1. HgCu<sub>2</sub>Bi (space group Pmmn, #59): DFT-r2SCAN ρ 11.29 g/cm^3, mean nearest-neighbour (NN) spacing 2.621 Å, a 4.277 Å, b-axis lattice constant 5.106 Å, lattice constant c 7.228 Å, mean distance between the mercury site and the 6 closest atoms 2.727 Å
2. ordered In<sub>0.5</sub>Al<sub>0.5</sub>P<sub>0.5</sub>Sb<sub>0.5</sub> (space group Pmc2<sub>1</sub>, #26): PET-OMat-S (machine-learned potential) elastic Debye temperature θ<sub>D</sub> 278.6 K
3. Sr<sub>6</sub>AsN (space group C2/m, #12), -1% [100] uniaxial strain: CHGNet 0.3.0 (machine-learned potential) strain energy E<sub>s</sub> 0.207 meV atom⁻¹, σ (uniaxial, tension positive) -0.160 GPa
4. omega-Ti: MEAM (force field) (remark: without LO-TO splitting) highest Γ-point phonon frequency 253 cm-1
5. La<sub>2</sub>BiSb (space group P4/mmm, #123): DFT-PBEsol average volume per atom 34.4 Å^3/atom
6. MoTlOCl<sub>4</sub> (space group C2, #5), +1.5% (100) biaxial strain: r²SCAN+rVV10 largest local spin magnetic moment μ<sub>spin</sub> 0.465 Bohr magnetons, strain energy E<sub>s</sub> 1.411 meV atom⁻¹, mean in-plane stress (negative in compression) 0.620 GPa
7. Pb<sub>4</sub>CdSnS<sub>6</sub> (space group P-3m1, #164): DFT-PBEsol stiffness matrix element C33 90.74 GPa, stiffness matrix element C44 39.17 GPa, ν<sub>VRH</sub> 0.307, longitudinal wave velocity of the polycrystalline aggregate 3.768 km s⁻¹, isotropic aggregate V<sub>S</sub> 1.989 km s⁻¹, elastic Debye temperature θ<sub>D</sub> 228.7 K
8. CaCdSe<sub>2</sub> (space group R-3m, #166): DFT-PBEsol ΔE<sub>f</sub> -1.23 eV/atom
9. ordered Zr<sub>0.5</sub>Hf<sub>1.5</sub>Ta (space group P4/mmm, #123): DFT-r2SCAN average volume per atom 20.9 Å^3/atom
10. Hf<sub>4</sub>Nb<sub>4</sub>MgIn (space group Cmmm, #65): PET-OMat-S (machine-learned potential) bulk modulus B<sub>0</sub> 103 GPa
11. zinc-blende AlN, +0.75% [111] uniaxial strain: GW (G0W0 from HSE06) computed lowest direct band-gap energy E<sub>dir</sub> 6.408 eV; vs lab value: AlN (F-43m): smallest direct gap = 5.93 eV (film, spectroscopic ellipsometry)
12. Zr<sub>4</sub>Al<sub>7</sub>B (space group P-6m2, #187): PET-OMAD-S (machine-learned potential) (remark: doubtful: the cell and its end members may not have kept one structure) mixing energy relative to ZrB<sub>2</sub> and ZrAl<sub>2</sub> in the P6/mmm structure 161.3 meV atom⁻¹